| Formula | Symmetry | Case | measured | Method | Atomic volume [Å³ per atom] |
|---|---|---|---|---|---|
| C1 Cd1 Zr3 | Pm-3m | - | - | HSE03 | 18.9 |
| Al1 As1 Ga2 P2 | P3m1 | under biaxial strain of +1.2% in the (0001) plane | - | r²SCAN+D3(BJ) | 21.4 |
| GaAl3P2Sb2 | P-4m2 | - | - | PET-OMat-S (machine-learned potential) | 25.1 |
| BaVF6 | R-3m | - | - | revPBE0 | 14.9 |
| VFeCoZn | F-43m | - | - | SevenNet-l3i5 (machine-learned potential) | 11.7 |
| O3 Te1 | R-3c | - | volume 11.35 Å³/atom (diffraction) | PET-MAD-S 1.6 (machine-learned potential) | 11.6 |
| Bi1 La1 O6 Rh1 | P312 | - | - | MACE-MPA-0 (machine-learned potential) | 14.8 |
| 15R-ZnS | - | -3% uniaxial deformation along [1-100] | unstrained ZnS (15-layer polytype, R3m): volume 19.85 Å³/atom (diffraction) | DFT (r2SCAN) | 19.3 |
| SiP | I4mm | - | SiP (Cmc21): volume 20.64 Å³/atom (293 K, diffraction) | PET-OMAD-S (machine-learned potential) | 15.5 |
| Mg1 Pb1 Y1 Zn2 | I-4m2 | - | - | vdW-DF-C09 | 21.2 |
| Ca1 Mo1 O6 Pb2 | C2/m | - | - | HISS | 14.0 |
| Ni1 Si2 V2 | Immm | - | - | r²SCAN+rVV10 | 12.4 |
| ordered Ta0.25Nb0.75As0.25P0.75 | Cm | - | - | DFT (r2SCAN) | 16.3 |
| Al3 Hf2 Ir3 Mg3 Zr1 | Imm2 | - | - | DFT (r2SCAN) | 16.4 |
| B1 Nb1 O4 | F-43m | - | B1 Nb1 O4 (I41/amd): volume 8.81 Å³/atom (diffraction) | DFT (r2SCAN) | 18.3 |
| ordered PdNi2Zn0.5Cd2.5 | I4/mmm | - | - | rev-vdW-DF2 | 15.1 |
| Co1 Cu1 Ru1 W1 | Pmmm | - | - | DFT (r2SCAN) | 12.7 |
| CuCdAs | P63mc | - | - | DFT (LDA) | 19.7 |
| Ca1 N2 Sr1 Zn1 | I4mm | - | - | DFT (PBEsol) | 17.2 |
| Se6 Sn2 Ti1 | C2/m | - | - | r²SCAN+D3(BJ) | 25.1 |
| ordered Ga0.5Sc0.5N | C2/m | - | - | DFT (r2SCAN) | 10.5 |
| Pt1 Rh1 Ru1 W1 | Pmmm | - | - | PET-OMat-S (machine-learned potential) | 14.7 |
| Pd3Zn | Pmmm | - | - | rev-vdW-DF2 | 14.6 |
| Ta3NbCo4Ge4 | P-43m | +1% uniaxial strain along [110] | - | SG4 | 15.0 |
| Pb3 S5 Se1 Sn3 | Cm | under biaxial strain of -0.75% in the (100) plane | - | MACE-MPA-0 (machine-learned potential) | 27.5 |
| N4 W1 Zn3 | I-42m | under biaxial strain of -2% in the (100) plane | - | PET-OMat-S (machine-learned potential) | 12.3 |
| As2 O6 Sr1 | C2/m | - | - | r²SCAN+D3(BJ)-ATM | 12.7 |
| Hf1 Mg5 | Cmmm | - | - | hybrid DFT (HSE06) | 22.1 |
| Mg2AuCu3 | R-3m | - | - | hybrid DFT (HSE06) | 15.7 |
| ordered Ba0.5Ca0.5CuP | P-3m1 | - | - | r²SCAN-L | 20.6 |
| Na1 Rb1 S1 | P4/nmm | - | volume 27.78 Å³/atom (diffraction) | DFT (r2SCAN) | 27.8 |
| C1 Ca2 Cu1 Ir1 | P4/mmm | - | - | SOGGA | 19.0 |